Simulation summary

Calculations on Y₂NiZn intermetallic in Amm2, orthorhombic with GGA-PBEsol yield a mean atomic volume of 20.9 A^3/atom.

Calculations on LaIrCu intermetallic in Imma, orthorhombic with GGA-PBEsol yield a longitudinal wave velocity of the polycrystalline aggregate of 4.010 km/s, a polycrystalline transverse sound velocity of 1.888 km/s and an elastic Debye temperature θD of 242.3 K.

Calculations on BaMg2P2O8 in P-3 with GGA-PBEsol yield an ε(0) of 8.5.

With BEEF-vdW, we obtain for cassiterite (SnO₂) (uniaxial strain ε = +0.8% along [110]) a mean atomic volume of 12.8 A^3/atom. Experimentally, unstrained SnO2 (P42/mnm) has a volume of 11.92 Å³/atom (diffraction).

Calculations on Ca3Cu2Zn2P4 in P-3m1 (-4.5% uniaxial strain along [0001]) with HSE yield a computed E_gap of 0.80 eV.

With r²SCAN, we obtain for the magnesium zinc cadmium sulfide Mg₄ZnCdS₆ in C2/m, monoclinic an ε(0) of 26.2.

With r²SCAN, we obtain for AlB2 in P6/mmm (+2.4% uniaxial strain along [11-20], other dimensions held) a nearest-neighbor distance averaged over all atoms of 1.946 Å, a minimum first-shell coordination distance d_min of B of 1.731 Å and a distance from B to its farthest first-shell neighbor of 1.759 Å.

Calculations on CaIrSn intermetallic in P4/nmm, tetragonal (3 GPa) with HSE yield a lowest zone-center optical phonon frequency (negative if imaginary) of 95.81 1/cm.

Calculations on the nickel platinum telluride NiPt₂Te₆ in R3̄, rhombohedral with r²SCAN yield a mean density of states in a window of roughly ±0.4 eV centred on EF of 0.425 states/eV per atom, a modulus of rigidity (Hill average) of 23.60 GPa, a VRH-averaged elastic modulus E of 59.62 GPa, a maximum zone-centre phonon frequency ω_max of the modelled cell of 212.5 1/cm, a mixing enthalpy with respect to P3̄m1 PtTe₂ and P3̄m1 NiTe₂ of 5.408 meV/atom and a ν (Hill average) of 0.263.

Calculations on the cesium neodymium oxide CsNdO₂ in R3̄m, rhombohedral (4 GPa) with r2SCAN+SOC yield a computed E_gap of 1.00 eV.

With r2SCAN+D3(BJ), we obtain for the barium phosphide Ba₂P in Fm3̄m, cubic a mean atomic volume of 37.1 A^3/atom.

Calculations on LaYCu₂O₂Te₂ in P4mm, tetragonal with MACE-MPA-0 (machine-learned potential) (remark: without LO-TO splitting) yield a maximum zone-center phonon frequency (no LO-TO splitting) of 418 1/cm.

With HSE06+BSE, we obtain for the beryllium zinc selenide BeZnSe₂ in R3m, rhombohedral a RI at 589 nm (incl. excitons) of 2.738.

With HSE12s, we obtain for Sr₂AlO₃H in I4mm, tetragonal a computed Eg (direct) of 6.190 eV.

With GFN1-xTB (tight binding), we obtain for Al4PAs3 in C2/m a maximum zone-centre phonon frequency ω_max of the modelled cell of 284.8 1/cm.

Calculations on IrCo4 in R-3m with PET-OMat-S (machine-learned potential) yield a bulk modulus K of 206 GPa.

Calculations on NbMnGa intermetallic in I4mm, tetragonal with r²SCAN (remark: doubtful: it relaxed to a cell whose proportions differ from the given one's by over 8%) yield a bulk modulus K of 119 GPa.

Calculations on TlSnBr3 in R3c with HSE yield a computed E_gap of 3.09 eV.

With GGA-PBEsol, we obtain for ScSb₂SeS₃Br in Cm, monoclinic a directional harmonic mean hole mass ⟨1/mh*⟩⁻¹ of 0.488 m0, a modulus of rigidity (Hill average) of 20.18 GPa, a VRH-averaged elastic modulus E of 49.74 GPa, a maximum zone-centre phonon frequency ω_max of the modelled cell of 299.9 1/cm, a mixing enthalpy with respect to C2/m ScSb₂S₄Br and C2/m ScSb₂Se₄Br of -7.000 meV/atom and a ν (Hill average) of 0.233.

Calculations on ordered Na₀.₂₅K₀.₇₅Br in Cmmm, orthorhombic with LDA yield an electron effective mass m* of 0.34 m0.

With PET-OMAD-S+D3(BJ) (machine-learned potential), we obtain for NaCa2AsO in P4/mmm an elastic stiffness constant C44 of 44.19 GPa, a ν (Hill average) of 0.184, a longitudinal wave velocity of the polycrystalline aggregate of 6.231 km/s, a polycrystalline transverse sound velocity of 3.877 km/s and an elastic Debye temperature θD of 483.5 K.

With LDA, we obtain for ordered La₂Te₁.₅Se₀.₅S in Pm, monoclinic a mean atomic volume of 32.7 A^3/atom.

Calculations on the strontium mercury fluoride SrHgF₄ in P4/mmm, tetragonal (superlattice with 1/1 periodicity) with GGA-PBEsol yield an electron effective mass m* of 0.49 m0.

Calculations on Co3AsTe4 in I-42m with HSE12s yield a mean atomic volume of 30.5 A^3/atom.

With HSE, we obtain for the magnesium mercury telluride MgHg₂Te₃ in Imm2, orthorhombic an enthalpy of formation of -0.52 eV per atom.

With PET-OMAD-S (machine-learned potential), we obtain for Ta3N5 in Cmcm (+0.75% biaxial strain in the (010) plane) a mean atomic volume of 12.8 A^3/atom. Experimentally, unstrained Ta3N5 (Cmcm) has a volume of 12.82 Å³/atom (diffraction).

Calculations on MgRhCu2 in I-4m2 (on the lattice of MgAgCu2) with HSE yield a computed E_gap of 0.00 eV.

With rVV10, we obtain for Nb₃S₅Se in P3m1, trigonal a lowest zone-center optical phonon frequency (negative if imaginary) of 20.22 1/cm.

Calculations on Cs2TaF4 in Fmmm with r2SCAN+D3(BJ) yield an enthalpy of formation of -2.31 eV per atom.

With HSE, we obtain for Zn₂SiO₄ in I4̄2d, tetragonal (9 GPa) a computed E_gap of 5.04 eV. Experimentally, Zn2SiO4 (willemite, R-3) at ambient pressure has a band gap of 5.4 eV.

With r²SCAN, we obtain for Au₃Ag₂In intermetallic in P6̄m2, hexagonal (+1.5% shear deformation between [112̄0] and [0001]) a mean density of states in a window of roughly ±0.2 eV centred on EF of 0.264 states/eV per atom, a strain-induced change in total energy of 0.500 meV/atom and a shear stress τ of 0.505 GPa.

With GGA-PBEsol, we obtain for HfPdSn intermetallic in Cmcm, orthorhombic a mean atomic volume of 18.5 A^3/atom. As measured, HfPdSn (F-43m) has a volume of 20.83 Å³/atom (diffraction).